crystal & space group & system & experiment & theory & remark & result \\
\hline
Al4AsP2Sb & P-42m & - & - & LDA & - & calculated smallest direct gap 0.498 eV \\
N6Nb5Ti & P-6m2 & - & - & PET-MAD-S 1.6 (machine-learned potential) & - & lowest optical phonon at the zone centre (negative if imaginary) 84.32 cm⁻¹ \\
KNbO6SrW & F-43m & - & - & r2SCAN & - & formation energy -2.77 eV/atom \\
AlCu2GaO4 & P-3m1 & +2% biaxial strain parallel to (0001) & - & PBEsol & - & strain normal to the (0001) plane -0.759 % \\
FeNi & R-3m & - & FeNi (P4/mmm): volume = 11.49 Å³/atom (diffraction) & EAM (force field) & - & volume 10.6 Å³/atom \\
In4Ga4P5As3 & P1 & - & - & HSE06@PBE & - & calculated band gap 0.97 eV \\
Ca3NiReSe7 & I4mm & P = 4.5 GPa & - & PBEsol & - & lattice constant a 4.035 Å; lattice constant c 30.87 Å; density 6.065 g/cm³; mean distance to the nearest neighbour 2.533 Å; shortest distance from Re to its first shell of neighbours 2.416 Å; longest distance from Re to its first shell of neighbours 2.440 Å \\
CoO2Zn & P3m1 & -3% biaxial strain parallel to (0001) & - & PBEsol & not the ground state & net magnetic moment 0.74 μB/atom \\
Cr2F6KTl & Fm-3m & +3% biaxial strain parallel to (001) & - & PBEsol & - & largest spin moment on one atom 3.698 μB; energy relative to the unstrained cell 9.002 meV/atom; mean in-plane stress, positive in tension 3.526 GPa \\
AlInO3 & R3m & -0.75% biaxial strain parallel to (10-10) & - & PBE & without LO-TO splitting & highest zone-center phonon frequency 642 cm-1 \\
HfN3TiZr & Imm2 & -0.8% axial strain in the [100] direction & - & r2SCAN & - & lattice constant a 3.135 Å; lattice constant b 4.470 Å; lattice constant c 9.502 Å; density 8.969 g/cm³; mean distance to the nearest neighbour 2.199 Å; shortest distance from Zr to its first shell of neighbours 2.235 Å \\
La2ScTi & Pmm2 & - & - & SCAN & - & density of states within about 0.2 eV of the Fermi level 1.367 states/eV per atom; mean Fermi velocity 1.794 10⁵ m/s \\
Mg3SeTe2 & P-3m1 & - & - & PBEsol & - & calculated smallest direct gap 1.449 eV \\
Ge4MgO10Zn & Amm2 & - & - & PBE & - & calculated band gap 1.66 eV \\
GaInS6Sc2 & Cm & - & - & LDA & - & hole mass (harmonic mean over directions) 0.650 m_e \\
In2O3 & Ia-3 & at the lattice parameters of Gd2O3 & unstrained In2O3 (Ia-3): band gap = 2.95 eV (ceramic, diffuse reflectance) & HSEsol & - & calculated smallest direct gap 1.567 eV \\
orthorhombic H2NNa & - & +1.5% axial strain in the [001] direction & - & PBEsol+D3(BJ) & - & mean electron effective mass 0.40 m_e \\
IrSi & P2_13 & - & - & PBE & - & longitudinal speed of sound in a polycrystal 5.182 km/s; transverse speed of sound in a polycrystal 2.513 km/s; elastic Debye temperature 352.6 K \\
In8S3Se5 & P3m1 & shear strain of +2.25% between the [1-100] and [11-20] directions & - & HSE06@PBE & - & calculated smallest direct gap 1.080 eV \\
anhydrite (CaSO4) & Cmcm & +1.6% uniaxial strain along [100] & unstrained CaSO4 (Cmcm): volume = 12.73 Å³/atom (diffraction) & MACE-MPA-0 (machine-learned potential) & - & volume 13.3 Å³/atom \\
O4SiTi & Cmmm & [001] axis strained by +4.5%, remaining dimensions unchanged & - & GW (G0W0@PBE) & - & calculated band gap 2.76 eV \\
C5Sn6 & C2/m & - & - & PET-OMat-S (machine-learned potential) & without LO-TO splitting & highest zone-center phonon frequency 467 cm-1 \\
HfO6Sr2Zr & I4/m & -2% biaxial strain parallel to (110) & - & PBE & - & lattice constant c 8.205 Å; density 6.566 g/cm³; mean distance to the nearest neighbour 2.171 Å; shortest distance from Zr to its first shell of neighbours 2.055 Å; longest distance from Zr to its first shell of neighbours 2.130 Å; strain normal to the (110) plane 1.182 % \\
Ba3CrMgO6 & C2/c & - & - & PBE+U & - & volume 15.3 Å³/atom \\